optPBE-vdW run on ScNi2 in Fd-3m, No. 227 finished: atomic volume = 13.8 Å³/atom; vs experimental value: volume = 13.72 Å³/atom (diffraction)
PBEsol+DMFT run on ordered WVS0.5Te3.5 in P3m1, No. 156, +2% biaxial strain in the (0001) plane, other dimensions held finished: long-time d-shell moment in the paramagnet (maximum over sites) = 0.828 μB, largest instantaneous d-electron local moment = 2.034 μB, QP mass enhancement = 1.826
r²SCAN run on TiZrN2 in C2/m, +1.6% uniaxial strain along [010] finished: density of electronic states g(E) within roughly 0.4 eV on either side of the Fermi level = 0.389 states/eV per atom, energy relative to the unstrained structure = 3.168 meV per atom, tension-positive uniaxial stress = 5.912 GPa
GGA-PBEsol run on TaNi in Pm-3m, No. 221 (remark: doubtful: the cell is unstable against strain in DFT) finished: elastic stiffness coefficient c11 = 208.2 GPa, elastic stiffness coefficient c12 = 241.9 GPa, elastic stiffness coefficient c44 = 35.51 GPa
LAK run on MgMnCu2N in P4/mmm, No. 123 (remark: not the ground state) finished: total magnetic moment per atom = 0.63 μB/atom
PET-OMAD-S (machine-learned potential) run on Mg6LaSc in P4/mmm (remark: without LO-TO splitting) finished: maximum zone-center phonon frequency (no LO-TO splitting) = 244 cm^-1
GGA-PBEsol run on PbSb2O6 (lead metaantimonate) in P-31m, No. 162, +0.75% uniaxial strain along [1-100] finished: low-frequency dielectric constant = 16.3
GGA-PBEsol run on LiZnBN2 in I-4m2, No. 119 (remark: without LO-TO splitting) finished: maximum zone-center phonon frequency (no LO-TO splitting) = 1705 cm^-1
HSE run on Sc2GeS4 in C2/m, No. 12 finished: mean distance between the S site and its first-shell neighbors = 2.637 Å
rev-vdW-DF2 run on V3ZrS8 in R-3m, No. 166, on the lattice of Hf3ZrS8 finished: total magnetic moment per atom = 0.25 μB/atom
r²SCAN0 run on MoPO4 in Cmcm, No. 63, at 15 GPa (remark: not the ground state) finished: computed Eg = 3.86 eV
SG4 run on ScInPo2 in P-3m1, No. 164 finished: atomic volume = 31.5 Å³/atom
PET-OMat-S (machine-learned potential) run on TiWAl10 in P312 finished: K0 = 106 GPa
GGA-PBEsol run on ZrNi3Ge2Si2 in Pm, No. 6 finished: Debye characteristic temperature from elastic data = 368.9 K
GGA-PBEsol run on NbCoNiAl in F-43m, No. 216, -1.5% biaxial strain in the (001) plane, other dimensions held finished: orbital moment m_orb of the most strongly magnetic element = 0.020 μB, energy relative to the unstrained structure = 8.704 meV per atom, mean in-plane stress σ∥ (positive = tensile) = -6.845 GPa
r²SCAN run on Y5ScSb6 in C2/m, No. 12 finished: density of electronic states g(E) within roughly 0.4 eV on either side of the Fermi level = 0.129 states/eV per atom